Computed values

| crystal | symmetry | case | experimental value | theory | remark | result |
|---|---|---|---|---|---|---|
| CuAsH4 | Cmmm, No. 65 | - | - | rev-vdW-DF2 | - | average volume per atom 9.0 Å³/atom |
| aluminium niobate | P2_1/c, No. 14 | at 9 GPa | - | r2SCAN meta-GGA | - | hole effective mass (harmonic mean over directions) 1.611 m0 |
| manganese iron cobalt boride (MnFe2CoB2) | Cm, No. 8 | (001) in-plane biaxial strain of +0.8% | - | r2SCAN meta-GGA | - | density of states N(E) averaged over approximately E_F ± 0.2 eV 0.494 states/eV per atom; spin polarisation of the electronic states near the Fermi level -52.39 %; largest local magnetic moment (spin contribution) 2.825 Bohr magnetons |
| TiHfBiLiO6 | F-43m, No. 216 | at 9 GPa | - | HSE06 hybrid DFT | - | theoretical bandgap 2.72 eV |
| VTaO4 | I41md | +2% biaxial strain in the (001) plane, other dimensions held | - | DFT-LDA | - | density of states N(E) averaged over approximately E_F ± 0.4 eV 0.391 states/eV per atom; spin polarisation of the electronic states near the Fermi level 89.36 %; largest local magnetic moment (spin contribution) 1.729 Bohr magnetons |
| brunogeierite (GeFe2O4) | - | uniaxially strained by +1.6% along [111], zero transverse strain | - | CHGNet 0.3.0 (machine-learned potential) | - | E_strain 1.394 meV atom⁻¹; uniaxial stress (tension positive) 2.458 GPa |
| palladium(II) sulfide | Fm-3m, No. 225 | - | - | DFT (PBE) | - | longitudinal wave velocity of the polycrystalline aggregate 4.850 km/s; speed of sound (shear waves, polycrystal) 2.118 km/s; θ_D from the mean sound velocity 281.9 K |
| sodium manganese phosphide (NaMnP) | P4/nmm, No. 129 | (100) in-plane biaxial strain of -0.5% | - | DFT (PBEsol) | - | magnetization M 0.42 μB/atom |
| yttrium antimonide | F-43m, No. 216 | - | - | DFT (PBEsol) | - | G_VRH 2.22 GPa; modulus of elasticity (Hill average) 6.54 GPa; energy difference ΔE vs. the rock salt (B1) structure 646.0 meV atom⁻¹; ν_VRH 0.473; longitudinal wave velocity of the polycrystalline aggregate 3.152 km/s |
| chalcopyrite silver gallium telluride | - | - | - | r2SCAN meta-GGA | - | lowest optical phonon frequency at Γ (imaginary shown as negative) 32.71 cm^-1 |
| iridium ditelluride | C2/m, No. 12 | - | - | r2SCAN+rVV10 | - | density of states N(E) averaged over approximately E_F ± 0.2 eV 0.169 states/eV per atom |
| ordered In2S1.5Te1.5 | P2/m, No. 10 | - | - | PBE+D3(BJ) | - | average volume per atom 26.3 Å³/atom |
| nickel monoaluminide | C2/m, No. 12 | (010) in-plane biaxial strain of +1% | - | EAM (force field) | - | E_strain 2.343 meV atom⁻¹; half-trace of the in-plane stress tensor (compression negative) 3.055 GPa |
| lithium hexafluoroarsenate | R-3, No. 148 | -1% uniaxial strain parallel to [11-20] | - | DFT (PBEsol) | - | theoretical direct band gap 5.028 eV |
| Ir3CuAl12 | Pmm2 | - | - | DFT-LDA | - | density of states N(E) averaged over approximately E_F ± 0.4 eV 0.274 states/eV per atom |
| Al8C3Ge3 | C2/m, No. 12 | keeping the Al8C3Si3 lattice | - | r2SCAN meta-GGA | - | density of states N(E) averaged over approximately E_F ± 0.4 eV 0.194 states/eV per atom |
| AlGa2P2As | P3m1, No. 156 | - | - | DFT (PBE) | - | elastic stiffness coefficient c13 33.72 GPa; elastic stiffness coefficient c33 152.3 GPa; elastic stiffness coefficient c44 40.87 GPa; ν_VRH 0.238; estimated Vickers hardness (empirical correlation) 7.012 GPa; longitudinal wave velocity of the polycrystalline aggregate 5.915 km/s |
| hafnium zirconium tin oxide (Hf2ZrSnO8) | Amm2, No. 38 | - | - | SevenNet-0 (machine-learned potential) | - | lowest optical phonon frequency at Γ (imaginary shown as negative) -43.30 cm^-1 |
| Ba2AuSbS4 | Pmmm | at 1.5 GPa | - | r2SCAN meta-GGA | - | density of states N(E) averaged over approximately E_F ± 0.2 eV 0.280 states/eV per atom |
| aluminum scandium nitride (Al2Sc5N7) | I-4m2, No. 119 | - | - | MACE-MPA-0 (machine-learned potential) | - | elastic stiffness coefficient c44 66.20 GPa; ν_VRH 0.359; longitudinal wave velocity of the polycrystalline aggregate 8.045 km/s; speed of sound (shear waves, polycrystal) 3.776 km/s; θ_D from the mean sound velocity 533.3 K |
| CsCl-type RuSi | Pm-3m | +1% biaxial strain in the (001) plane | - | optB88-vdW | without LO-TO splitting | ω_max(Γ) 182 cm^-1 |
| Al3PAs2 | Cc, No. 9 | - | - | SCAN | doubtful: it includes the strain energy of another functional's geometry | E_form -0.65 eV/atom |
| Mg-Ag compound MgAg2 | P6_3/mmc, No. 194 | - | - | EAM (force field) | - | total energy with respect to the Fd-3m structure -7.74 meV atom⁻¹ |
| barium zirconium tin oxide (Ba2ZrSnO6) | P4/mmm, No. 123 | -1% uniaxial strain parallel to [110] | unstrained BaZr0.5Sn0.5O3 (alloy, Pm-3m): band gap 4.2 eV (UV-vis diffuse reflectance at room temperature) | DFT (PBE) | - | theoretical bandgap 3.42 eV |
| Hg2Cd2S3Se | P3m1, No. 156 | +2% biaxial strain in (10-10), no Poisson relaxation | - | DFT (PBE) | - | E_strain 7.069 meV atom⁻¹; half-trace of the in-plane stress tensor (compression negative) 1.994 GPa |
| FeNiTe2 | P-3m1 | -4.5% biaxial strain in the (10-10) plane | - | DFT (PBEsol) | - | average volume per atom 16.3 Å³/atom |
| Ge3Hf3N8 | P-6, No. 174 | - | - | rSCAN | - | electron effective mass 0.33 m0 |
| chromium molybdenum nitride (CrMoN2) | R-3m, No. 166 | keeping the TiMoN2 lattice | - | DFT (PBE) | - | mean nearest-neighbour (NN) spacing 2.118 angstrom; average distance from the Cr site to its 6 nearest neighbors 2.090 angstrom |
| NbMo | Cmmm | - | - | DFT (PBE) | - | average volume per atom 16.8 Å³/atom |
| L12 InAg3 | - | +1% uniaxial strain parallel to [001] | - | MACE-MPA-0 (machine-learned potential) | - | lowest optical phonon frequency at Γ (imaginary shown as negative) 79.90 cm^-1 |
| ordered In0.5Ga0.5Te | - | 2D sheet | - | DFT (PBEsol) | doubtful | E_vac − E_CBM 3.97 eV |
| AuCd | Pm-3m | on the lattice of AuZn | - | LDA (VWN) | - | density of states N(E) averaged over approximately E_F ± 0.2 eV 0.220 states/eV per atom |